TlAgSe2 [P-31m] by B3LYP -> calculated bandgap energy 0.00 eV; vs observed: TlAgSe2 (phase not stated): band gap = 0.72 eV
P-phase sodium niobate [Pbcm], structure relaxed at the r²SCAN level by DD-RSH-CAM with spin-orbit coupling -> calculated bandgap energy 4.89 eV; vs observed: band gap = 3.45 eV (orthorhombic perovskite)
Zn2Mo3O8 [P6_3mc] by r2SCAN+U -> calculated minimum vertical gap between the valence and conduction bands 2.40 eV; vs observed: smallest direct gap = 1.9 eV (single crystal, photoelectrochemical photocurrent spectrum)
CsCl-type nitinol by vdW-DF3-opt2 -> compression modulus 172 GPa; vs observed: bulk modulus = 140 GPa (B2)
AlB2-type manganese diboride [P6/mmm] by PBE -> a-axis length 2.998 angstrom, cell length c 2.950 angstrom; vs observed: a = 3.009, c = 3.037 Å (hexagonal)
brucite (magnesium hydroxide) by HSE06 -> mean atomic volume 8.2 Å^3/atom; vs observed: volume = 8.15 Å³/atom (diffraction)
β-gallium oxide by LDA -> ε_inf 4.08; vs observed: electronic permittivity = 3.6 (β)
CaB6 (calcium hexaboride) [Pm-3m] by revTPSS -> compression modulus 151 GPa; vs observed: bulk modulus = 170 GPa (powder, synchrotron XRD in a diamond anvil cell at room temperature)
2H-SnS2 [P-3m1] by PBE0 -> highest zone-centre mode frequency (LO/TO splitting included) 367 cm-1
β-gallium(II) sulfide by PBEsol -> mean atomic volume 22.1 Å^3/atom; vs observed: volume = 21.57 Å³/atom (diffraction)
ZnTe (zinc telluride) by r2SCAN+D4 (remark: without LO-TO splitting) -> highest optical phonon frequency at Γ 180 cm-1; vs observed: highest zone-centre phonon = 177 cm⁻¹ (zinc blende, single crystal, 300 K, off-resonance Raman)
IrO2 [P42/mnm] by revPBE+D3 -> E_f -0.64 eV atom⁻¹; vs observed: formation enthalpy = -242 kJ/mol